Simulation summary

TASK predicts that GeAs4S7 in P-3m1, no. 164 has a CBM effective mass of 0.44 m0.

LAK predicts that W2Mo2NbCrC6 in Cm, no. 8 (-3.6% biaxial strain in the (001) plane) has a near-Fermi-level density of states (DOS, window half-width ≈ 0.4 eV) of 0.299 states/eV per atom.

r²SCAN gives Mo7Co6 in R-3m, no. 166 (+1.5% uniaxial strain along [1-100]) a near-Fermi-level density of states (DOS, window half-width ≈ 0.4 eV) of 0.973 states/eV per atom, an energy relative to the unstrained structure of 2.664 meV/atom and an applied uniaxial stress (σ > 0 for tension) of 4.381 GPa.

PBEsol predicts that TiSiC2 in P63mc, no. 186 (remark: doubtful) has an average ε_∞ of 15.13 and a static refractive index n(0) averaged over directions of 3.890.

r²SCAN predicts that PdAu2 in Cmcm, no. 63 has a near-Fermi-level density of states (DOS, window half-width ≈ 0.4 eV) of 0.333 states/eV per atom and a relative energy E_rel (reference: I4/mmm ordering) of -17.28 meV/atom.

SevenNet-0 (machine-learned potential) gives Zr5Ta in P-62m, no. 189 a polycrystalline shear modulus in the Voigt-Reuss-Hill approximation of 9.30 GPa, an isotropic Young's modulus in the Voigt–Reuss–Hill (VRH) scheme of 27.09 GPa, a C11 of 114.0 GPa, a C12 of 95.16 GPa, a C13 of 102.0 GPa and a C33 of 111.4 GPa.

GFN1-xTB (tight binding) gives Ga2Al2NP3 in Cm, no. 8 a lowest Γ-point phonon frequency excluding acoustic modes (imaginary reported as negative) of 79.75 cm^-1.

PET-MAD-S 1.6 (machine-learned potential) gives roquesite (copper indium sulfide) a volume per atom of 21.2 Å³ per atom. In the lab, it shows a volume of 21.22 Å³/atom (diffraction).

LAK predicts that CBrN in Pmmn (at 1.5 GPa) has a CBM effective mass of 0.77 m0.

r²SCAN+D3(BJ) gives V5Se2 in I4/mmm, no. 139 a lowest Γ-point phonon frequency excluding acoustic modes (imaginary reported as negative) of 24.61 cm^-1.

HSE06 predicts that PrAg7O12 in Im-3, no. 204 has a near-Fermi-level density of states (DOS, window half-width ≈ 0.4 eV) of 0.208 states/eV per atom.

PBEsol predicts that SrCaS2O8 in R-3, no. 148 (+1.6% uniaxial strain along [0001]) has a CBM effective mass of 0.49 m0.

SCAN+rVV10 predicts that Cs2PbF2Br4 in C2/m, no. 12 (remark: doubtful: it includes the strain energy of another functional's geometry) has a ΔE_f of -1.80 eV/atom.

r²SCAN+D3(BJ) gives C2H4O2SSe in Pc, no. 7 (remark: without LO-TO splitting) an ω_max(Γ) of 3194 cm^-1.

r²SCAN predicts that selenium(IV) oxide in Aea2, no. 41 (remark: doubtful) has a hole eff. mass (directional harmonic avg.) of 1.642 m0.

r²SCAN predicts that ZnN in F-43m has a density of 5.656 g cm⁻³, an average nearest-neighbor distance of 1.963 Å, a unit cell dimension a of 4.534 Å and a mean Zn-site bond distance (CN = 4) of 1.963 Å.

r²SCAN predicts that Ag2Al3 in I4/mmm, no. 139 has a density of 6.001 g cm⁻³, an average nearest-neighbor distance of 2.842 Å, a unit cell dimension a of 2.846 Å, a unit-cell parameter c of 20.26 Å and a mean Ag-site bond distance (CN = 12) of 2.852 Å.

rVV10 predicts that UIr6Ge6 in P6/mmm, no. 191 (remark: not the ground state) has a volume per atom of 17.0 Å³ per atom.

PET-MAD-S 1.6 (machine-learned potential) gives Al2NbB4 in Immm a bulk modulus of 202 GPa.

HSE06+D3 gives MoSe2 in P-6m2 (at 1.5 GPa) a calculated direct band gap of 2.064 eV and a median photon energy of the optical transitions of 4.855 eV. Experimentally, MoSe2 (P63/mmc) at ambient pressure has a smallest direct gap of 1.57 eV (300 K, A exciton transition energy, exciton binding not added).

evGW@r²SCAN predicts that YGa3B4O12 in R32 (at 16 GPa) has a calculated direct band gap of 8.972 eV.

HSE06 gives CaLa3Se4 in Cmmm, no. 65 a calculated bandgap of 0.00 eV.

rev-vdW-DF2 gives ZrSnSSe3 in Cm, no. 8 a ΔE_f of -0.85 eV/atom.

SCAN predicts that Mo2TiSiC4 in P3m1, no. 156 has a volume per atom of 12.2 Å³ per atom.

OFR2 gives hcp Ru in P63/mmc (+1.5% uniaxial strain along [11-20], other dimensions held) a near-Fermi-level density of states (DOS, window half-width ≈ 0.2 eV) of 0.818 states/eV per atom, a ⟨v_F⟩ of 6.392 10⁵ m/s, an energy relative to the unstrained structure of 5.245 meV/atom and an applied uniaxial stress (σ > 0 for tension) of 8.703 GPa.

optB86b-vdW gives Pb5SnSTeSe4 in Cm, no. 8 (remark: doubtful: the gap is so narrow that the bands may be crossed or inverted) a calculated direct band gap of 0.122 eV.

PET-MAD-S 1.6 (machine-learned potential) gives Nb3Zr2W3 in Immm, no. 71 a ΔE_f of 0.07 eV/atom.

GAM predicts that IrNi6 in R-3m (remark: doubtful: it includes the strain energy of another functional's geometry) has a ΔE_f of 0.06 eV/atom.

LDA gives LaFeSi in P4/nmm, no. 129 (+3% biaxial strain in the (100) plane, other dimensions held) a near-Fermi-level density of states (DOS, window half-width ≈ 0.2 eV) of 0.938 states/eV per atom.

GLLB-SC predicts that BAl3P4 in Amm2 (remark: doubtful) has a CBM effective mass of 0.36 m0.

r²SCAN+rVV10 predicts that CoIrPt4Al8 in C2/m (-2.4% biaxial strain in the (010) plane) has a near-Fermi-level density of states (DOS, window half-width ≈ 0.4 eV) of 0.166 states/eV per atom.

PBEsol gives Hg4ZnSe4Te in Imm2, no. 44 (+1% biaxial strain in the (001) plane) a volume per atom of 28.9 Å³ per atom.